MnTe (P63/mmc) (+2% uniaxial strain along [11-20], other dimensions held) was studied in HSEsol (remark: not the ground state), where its net magnetization equals 2.32 μB/atom. monoclinic lithium nickel oxide (C2/m, No. 12) (biaxially strained by +4.5% in the (100) plane) was studied in r2SCAN, where its net magnetization equals 0.25 μB/atom. thiospinel CuIr$_{2}$S$_{4}$ (Fd-3m, No. 227) (biaxially strained by -1.5% in the (001) plane) was studied in PBE, where its elastic strain energy equals 4.506 meV per atom and its average of the two in-plane principal stresses (tension taken as positive) equals -2.712 GPa. monoclinic Ag2 Ga1 Lu1 O4 (C2/m, No. 12) was studied in PBE, where its calculated band-gap energy equals 1.03 eV. CuPt-ordered Ga$_{2}$SbAs (R3m, No. 160) was studied in CHGNet 0.3.0 (machine-learned potential), where its volume per atom equals 26.7 Å3/atom. A sheet of Tl2O was studied in WC, where its mean 2D Young's modulus equals 30.43 N/m. Experiment gives SnO (P4/nmm) a volume of 18.13 Å³/atom (296 K, diffraction). Within r²SCAN+rVV10, alpha-SnO (P4/nmm) is found to have a volume per atom of 17.2 Å3/atom. tetragonal O5 Si1 W1 (I4mm, No. 107) (at 15 GPa) was studied in PBEsol, where its volume per atom equals 13.6 Å3/atom. CdMnTe2 (P3m1) was studied in LDA (remark: not the ground state), where its net magnetization equals 1.25 μB/atom. monoclinic N3 Ta1 Ti1 W1 (Pm, No. 6) (at 1.5 GPa) was studied in r2SCAN, where its volume per atom equals 10.2 Å3/atom. orthorhombic Co1 Mn7 (Pmmm, No. 47) was studied in PBE, where its heat of formation equals 0.00 eV per atom. Within LDA, orthorhombic Ge1 Ni2 Si1 (Pmm2, No. 25) is found to have an electronic density of states near the Fermi level (within about 0.2 eV) of 0.292 states/eV per atom and an average electron speed at the Fermi level of 6.008 10⁵ m/s. Within PBE, monoclinic Co1 Ni1 Si2 (P2$_{1}$, No. 4) is found to have a heat of formation of -0.52 eV per atom. Within PBEsol, orthorhombic Si4 Ti1 V1 (Amm2, No. 38) (biaxially strained by -1.2% in the (010) plane) is found to have an elastic strain energy of 3.186 meV per atom and an average of the two in-plane principal stresses (tension taken as positive) of -3.199 GPa. orthorhombic Mo2 W1 (Fmmm, No. 69) (biaxially strained by -1% in the (100) plane) was studied in PBE, where its a equals 3.193 Å, its unit-cell edge length b equals 4.437 Å, its c equals 13.33 Å, its D$_{calc}$ equals 13.22 g/cm3, its average nearest-neighbour interatomic distance equals 2.731 Å and its min. Mo–1NN distance equals 2.729 Å. LiNbO3-type GaFeO3 (R3c) was studied in MACE-MPA-0 (machine-learned potential) (remark: not the ground state), where its volume per atom equals 10.4 Å3/atom. Within r2SCAN, rhombohedral C1 Hf2 N1 (R-3m, No. 166) (biaxially strained by +3% in the (11-20) plane) is found to have a c of 16.34 Å, a D$_{calc}$ of 12.69 g/cm3, an average nearest-neighbour interatomic distance of 2.300 Å, a min. C–1NN distance of 2.293 Å, a maximum first-shell bond length around carbon of 2.328 Å and a (11-20) out-of-plane strain of -1.397 %. In experiments on unstrained MoSi2 (I4/mmm), the highest zone-centre phonon is 440 cm⁻¹ (Raman scattering). Within PBE, C40 molybdenum disilicide (biaxially strained by +1% in the (0001) plane) (remark: without LO-TO splitting) is found to have a highest phonon wavenumber at q = 0 (without LO–TO splitting) of 406 cm⁻¹. W4S7Se (P3m1) (at 2 GPa) was studied in SevenNet-0+D3(BJ) (machine-learned potential), where its volume per atom equals 17.2 Å3/atom. Within rev-vdW-DF2, hexagonal Ga2 N1 P1 (P-6m2, No. 187) is found to have a volume per atom of 20.3 Å3/atom. orthorhombic H1 I1 Li2 O1 (Pnma, No. 62) was studied in PBEsol (remark: doubtful), where its directionally averaged hole effective mass (harmonic mean) equals 2.242 m₀. In the lab, HgSe (F-43m) shows a Poisson's ratio of 0.361 (isotropic average of measured elastic constants) and a Debye temperature of 151 K. Within r²SCAN+rVV10, wurtzite mercury selenide is found to have an elastic stiffness coefficient c$_{44}$ of 10.21 GPa, a Poisson's ratio ν$_{H}$ in the Hill approximation of 0.393, a longitudinal wave speed c$_{L}$ in a polycrystal of 2.943 km/s, an aggregate shear-wave velocity V$_{S}$ of 1.238 km/s and a Debye temperature Θ$_{D}$ from the average sound velocity of 135.2 K. Measurements on Ag3SbS3 (R3c) at ambient pressure find a = 11.09, c = 8.76 Å and a density of 5.85 g/cm³. pyrargyrite (silver thioantimonite) (at 0.5 GPa) was studied in PBE, where its a equals 10.89 Å, its c equals 9.505 Å, its D$_{calc}$ equals 5.529 g/cm3, its average nearest-neighbour interatomic distance equals 2.444 Å, its min. S–1NN distance equals 2.434 Å and its maximum first-shell bond length around sulfur equals 2.501 Å. defect chalcopyrite mercury gallium selenide was studied in PW91, where its volume per atom equals 26.6 Å3/atom. Experiment gives GaP (F-43m) a bulk modulus of 88.7 GPa. cubic gallium phosphide (Pa-3, No. 205) was studied in PBEsol, where its bulk modulus K equals 80 GPa. Within r2SCAN, tetragonal P2 Ru2 Y1 (I4/mmm, No. 139) is found to have a volume per atom of 15.6 Å3/atom. Within WC, hcp aluminum (P6$_{3}$/mmc, No. 194) (remark: doubtful) is found to have an average electron speed at the Fermi level of 14.81 10⁵ m/s. Within PBE, LiCuIn2S4 (I-4) is found to have a bulk modulus K of 49 GPa. hexagonal Ru3 Si2 Y1 (P6/mmm, No. 191) was studied in PBEsol, where its volume per atom equals 15.7 Å3/atom. Within LDA, tetragonal Co2 Cu1 (I4/mcm, No. 140) is found to have a net magnetization of 1.08 μB/atom. Within rev-vdW-DF2, orthorhombic Mo1 N2 W1 (Pmm2, No. 25) is found to have a volume per atom of 10.2 Å3/atom. As measured, InGaO3 (β-Ga2O3 type, C2/m) at ambient pressure has a band gap of 3.3 eV (approximate). InGaO3 (R-3) (at 8 GPa) was studied in GW (G0W0@PBE), where its calculated band-gap energy equals 3.49 eV.